{"compound": "MgS2 (magnesium sulfide)", "space_group": "P63/mmc", "method": "PBE", "volume per atom [Å³/atom]": 20.9}
{"compound": "GdNi2Al3 intermetallic", "space_group": "P6/mmm", "method": "PBE+U", "volume per atom [Å³/atom]": 16.1}
{"compound": "L12 Ni3Pt", "space_group": "Pm-3m", "system": "+2.25% biaxial strain in the (001) plane", "method": "MEAM (force field)", "volume per atom [Å³/atom]": 12.2}
{"compound": "Sn6PAs3", "space_group": "R-3m", "method": "PBE+D3(BJ)", "volume per atom [Å³/atom]": 30.1}
{"compound": "Cu3Ag3Sn2 intermetallic", "space_group": "Pmm2", "system": "+2% (001) biaxial strain", "method": "PET-OMAD-S (machine-learned potential)", "volume per atom [Å³/atom]": 16.3}
{"compound": "yttrium orthotantalate (YTaO4)", "space_group": "Cmmm", "method": "WC", "volume per atom [Å³/atom]": 13.1, "observed": "YTaO4 (P2/c): volume 12.22 Å³/atom (diffraction)"}
{"compound": "CuP2", "space_group": "P21/c", "method": "PET-OMat-S (machine-learned potential)", "volume per atom [Å³/atom]": 16.1, "observed": "volume 16.14 Å³/atom (diffraction)"}
{"compound": "B3Al2P5", "space_group": "R3m", "method": "PET-MAD-S 1.6 (machine-learned potential)", "volume per atom [Å³/atom]": 14.9}
{"compound": "lutetium orthotantalate (LuTaO4)", "space_group": "P-4m2", "method": "PET-OMat-S (machine-learned potential)", "volume per atom [Å³/atom]": 11.2, "observed": "LuTaO4 (P2/c): volume 11.92 Å³/atom (diffraction)"}
{"compound": "Bi2TiAlO6", "space_group": "I4/m", "system": "at 12 GPa", "method": "PBEsol", "volume per atom [Å³/atom]": 11.0}
{"compound": "ε-indium(II) selenide", "space_group": "P-6m2", "method": "LDA", "volume per atom [Å³/atom]": 28.2}
{"compound": "Mg2CdO3", "space_group": "Immm", "system": "-1.5% biaxial strain in the (001) plane", "method": "optB88-vdW", "volume per atom [Å³/atom]": 10.9}
{"compound": "Na2CdSnTe4 (sodium cadmium tin telluride)", "space_group": "I-42m", "method": "MACE-MPA-0 (machine-learned potential)", "volume per atom [Å³/atom]": 32.3}
{"compound": "Ga4SbAs3", "space_group": "P3m1", "method": "revPBE", "volume per atom [Å³/atom]": 26.0}
{"compound": "O3-sodium chromium oxide", "method": "MACE-MPA-0+D3(BJ) (machine-learned potential)", "remark": "not the ground state", "volume per atom [Å³/atom]": 10.6}
{"compound": "CaLa2Hf intermetallic", "space_group": "P-3m1", "method": "PET-OMAD-S (machine-learned potential)", "volume per atom [Å³/atom]": 31.6}
{"compound": "low quartz (silicon(IV) oxide)", "system": "-1.5% (0001) biaxial strain", "method": "PBE", "volume per atom [Å³/atom]": 12.3, "observed": "unstrained SiO2 (P3121): volume 12.58 Å³/atom (diffraction)"}
{"compound": "Sc2GeSiO7", "space_group": "Cm", "system": "-1.6% (001) biaxial strain", "method": "rigid-ion Morse (force field)", "volume per atom [Å³/atom]": 11.9}
{"compound": "TiSi3C4", "space_group": "P3m1", "method": "LDA", "volume per atom [Å³/atom]": 10.8}
{"compound": "Ge3Sn", "space_group": "R3m", "system": "under uniaxial strain of -3% in the [11-20] direction", "method": "PBE", "volume per atom [Å³/atom]": 26.5}
{"compound": "Hf2GeSiO8", "space_group": "I-4", "system": "+0.8% (001) biaxial strain", "method": "PBEsol", "volume per atom [Å³/atom]": 10.0}
{"compound": "SrAl2HfO6", "space_group": "R32", "method": "optB88-vdW", "volume per atom [Å³/atom]": 10.5}
{"compound": "distrontium copper trioxide (Sr2CuO3)", "space_group": "Immm", "system": "under uniaxial strain of +1.5% in the [010] direction", "method": "SevenNet-0 (machine-learned potential)", "volume per atom [Å³/atom]": 15.0, "observed": "unstrained Sr2CuO3 (Immm): volume 14.54 Å³/atom (diffraction)"}
{"compound": "HfMo5CN5", "space_group": "P3m1", "system": "-4.5% (11-20) biaxial strain", "method": "PET-OMAD-S (machine-learned potential)", "volume per atom [Å³/atom]": 9.7}